[MACE-MPA-0 (machine-learned potential)] K2MgSiS4 in I-42m: shear modulus (Hill average) = 13.22 GPa, Young's modulus (Hill average) = 33.93 GPa, elastic constant C11 = 43.65 GPa, elastic constant C12 = 13.75 GPa, elastic constant C13 = 9.18 GPa, elastic constant C33 = 92.91 GPa
[PET-OMAD-S (machine-learned potential)] PbSi7C8 in F-43m: longitudinal speed of sound in a polycrystal = 9.033 km/s, transverse speed of sound in a polycrystal = 5.443 km/s, elastic Debye temperature = 800.8 K
[PET-OMat-S+D3(BJ) (machine-learned potential)] NaCaCoH6 in F-43m: formation energy = -0.47 eV per atom
[HISS] Rb2CaMgF6 in Fm-3m, at 3 gigapascals (remark: without LO-TO splitting): highest zone-center phonon frequency = 510 cm⁻¹
[MVS] BiSb3Se4Te2 in R3m: mean electron effective mass = 0.17 electron masses
[r2SCAN] La2Pd2PBiO2 in P4mm, at 5 gigapascals: change in volume = -5.690 %
[r2SCAN] thorianite (ThO2), uniaxial strain ε = -2.25% along [111]: energy relative to the unstrained cell = 5.063 meV/atom, uniaxial stress, positive in tension = -4.809 GPa
[WC] SrLa2ZrO6 in R-3: formation energy = -3.45 eV per atom
[PBEsol] CoCuPd8 in Cmmm, at 9 gigapascals: net magnetic moment = 0.38 μB per atom
[PBE0] CsRbLi2Te2 in P4mm, at the lattice parameters of CsRbLi2Se2: computed smallest direct gap = 3.601 eV
[GFN1-xTB (tight binding)] CSi7 in R3: volume = 17.3 Å³ per atom
[r2SCAN] CrPd4Au in Pmmm: net magnetic moment = 0.57 μB per atom
[r2SCAN] AgCuGa2S2Te2 in C2: density = 5.407 g/cm³, mean distance to the nearest neighbour = 2.429 Å, lattice constant a = 8.177 Å, lattice constant b = 11.33 Å, lattice constant c = 5.752 Å, β of the conventional cell = 133.4 °
[SOGGA11] Sn2SiGe2 in Imm2: formation energy = 0.07 eV per atom
[HSE06] Mg3Y3CuSi2 in P-62m (remark: doubtful: it includes the strain energy of another functional's geometry): formation energy = -0.59 eV per atom
[PET-OMat-S (machine-learned potential)] Ta5W in Cmmm: volume = 17.9 Å³ per atom
[PBEsol] IrRhSn4 in P4/mmm: density of states within about 0.2 eV of the Fermi level = 0.390 states/eV per atom, Drude plasma energy (mean over directions) = 5.503 eV, Drude plasma energy (in the basal plane) = 5.621 eV, Drude plasma energy (along c) = 5.258 eV, resistivity times mean free path, ρλ (in the basal plane) = 12.81 10⁻¹⁶ Ω m²
[r2SCAN] InGaBAs3 in Cm: formation energy = -0.16 eV per atom
[HSE06] Nb5Cu in Cmmm: formation energy = 0.08 eV per atom
[PBEsol] RaSrSTe in R3m (remark: without LO-TO splitting): highest zone-center phonon frequency = 175 cm⁻¹
[r2SCAN] Cu2HgSiSe4 in I-42m (remark: without LO-TO splitting): highest zone-center phonon frequency = 404 cm⁻¹
[HSE06] TaCo2Ni in P4/mmm: computed band gap = 0.00 eV
[HISS] Sc2InGa2N5 in C2/m, at the lattice parameters of Sc2InAl2N5: computed band gap = 3.79 eV
[GW (G0W0@r2SCAN)] Li2AlH5 in P4/mmm: computed smallest direct gap = 4.477 eV
[vdW-DF-cx] Sr2Pd3Ge in R-3m (remark: without LO-TO splitting): highest zone-center phonon frequency = 204 cm⁻¹
[r2SCAN] AlB2-type ZrB2 in P6/mmm, +0.5% biaxial strain in the (10-10) plane: volume = 10.4 Å³ per atom [measured: unstrained ZrB2 (P6/mmm): volume = 10.18 Å³/atom (diffraction)]
[TM] VRh in Cmmm: density of states within about 0.2 eV of the Fermi level = 0.773 states/eV per atom, mean Fermi velocity = 2.677 10⁵ m/s
[PET-MAD-S 1.6 (machine-learned potential)] NbVN2 in Pmm2, 2/2 superlattice: formation energy = -1.31 eV per atom
[PET-OMat-S (machine-learned potential)] Mg2Hg2S3Te in Cmmm: shear modulus (Hill average) = 25.25 GPa, Young's modulus (Hill average) = 66.59 GPa, Poisson's ratio (Hill average) = 0.318, longitudinal speed of sound in a polycrystal = 3.871 km/s, transverse speed of sound in a polycrystal = 1.999 km/s, elastic Debye temperature = 237.3 K
[r2SCAN] Sr2IrPtCN in F222: density = 8.463 g/cm³, mean distance to the nearest neighbour = 2.158 Å, lattice constant a = 7.628 Å, lattice constant b = 7.633 Å, lattice constant c = 15.87 Å, mean distance from N to its 2 nearest neighbours = 1.948 Å
[MACE-MPA-0 (machine-learned potential)] Ta4AsP7 in P1: formation energy = -0.59 eV per atom
[rev-vdW-DF2] Cs3Rb2CuSb2 in R-3m: volume = 42.5 Å³ per atom